Computed values

Q: What does r2SCAN give for MnNiP2 (space group Pmn2_1)?
A: The maximum sphere-projected spin moment is 2.10 μB, the splitting between spin-up and spin-down bands averaged over the top 1 eV of filled states is 0.076 eV, the average spin splitting in the lowest 1 eV of unoccupied states is 0.082 eV, the highest degree of spin polarisation of an electric current is 6 % and the min E(other magnetic orders) − min E(altermagnetic orders) is 6.8 meV per magnetic atom.

Task: estimate the r2SCAN result for LaIrO4 (space group P2_1/c).
Answer: maximum sphere-projected spin moment 0.80 μB and min E(other magnetic orders) − min E(altermagnetic orders) -85 meV per magnetic atom

Task: estimate the r²SCAN+rVV10 result for MgMnGa4Se8 (space group P-4).
Answer: maximum sphere-projected spin moment 4.28 μB

Task: estimate the r²SCAN+U result for Fe3OF5 (space group Pmn2_1).
Answer: maximum sphere-projected spin moment 3.93 μB, splitting between spin-up and spin-down bands averaged over the top 1 eV of filled states 0.000 eV, average spin splitting in the lowest 1 eV of unoccupied states 0.00 eV and min E(other magnetic orders) − min E(altermagnetic orders) 3.4 meV per magnetic atom

Q: What does r2SCAN give for V6FeCo (space group Pm-3)?
A: The maximum sphere-projected spin moment is 1.53 μB.

Task: estimate the r2SCAN result for VAlB4 (space group Immm).
Answer: maximum sphere-projected spin moment 0.87 μB

Q: What does r2SCAN give for GdTa3O9 (space group C2/m)?
A: The maximum sphere-projected spin moment is 6.89 μB.

Q: What does r²SCAN+U give for Mg14NiMnO16 (space group Pmmm)?
A: The maximum sphere-projected spin moment is 4.13 μB.

Task: estimate the r²SCAN+U result for SrCaCuO3 (space group Imm2).
Answer: maximum sphere-projected spin moment 0.54 μB

Q: What does r2SCAN give for KCuCdF6 (space group Imma)?
A: The maximum sphere-projected spin moment is 1.17 μB, the splitting between spin-up and spin-down bands averaged over the top 1 eV of filled states is 0.017 eV, the average spin splitting in the lowest 1 eV of unoccupied states is 0.011 eV and the min E(other magnetic orders) − min E(altermagnetic orders) is 4.6 meV per magnetic atom.

In the lab, Cu2FeGeS4 (I-42m) shows an ordered moment of 3.5 μB (for Fe, give or take 0.3, at 4.2 K, by neutron diffraction, on a powder).
Task: estimate the r2SCAN result for Cu2FeGeS4 (space group Pmn2_1).
Answer: maximum sphere-projected spin moment 3.21 μB and min E(other magnetic orders) − min E(altermagnetic orders) -6.6 meV per magnetic atom

Q: What does r2SCAN give for La2VZnN (space group P4/mmm)?
A: The maximum sphere-projected spin moment is 1.47 μB.

Task: estimate the r2SCAN result for SrCoCuGe2 (space group I-4m2).
Answer: maximum sphere-projected spin moment 1.61 μB

Q: What does r2SCAN give for MoCr2Rh5 (space group I4/mmm)?
A: The maximum sphere-projected spin moment is 2.71 μB, the splitting between spin-up and spin-down bands averaged over the top 1 eV of filled states is 0.100 eV, the average spin splitting in the lowest 1 eV of unoccupied states is 0.12 eV, the highest degree of spin polarisation of an electric current is 7 % and the min E(other magnetic orders) − min E(altermagnetic orders) is 11 meV per magnetic atom.

Task: estimate the r2SCAN result for Ti12CuSn3 (space group Pmmm).
Answer: maximum sphere-projected spin moment 0.79 μB

When MgV2O4 (tetragonally distorted spinel, I-4m2) is measured, the ordered moment is 0.47 μB (for V, neutron diffraction).
Task: estimate the r²SCAN+U result for MgV2O4 (space group P-1).
Answer: maximum sphere-projected spin moment 1.46 μB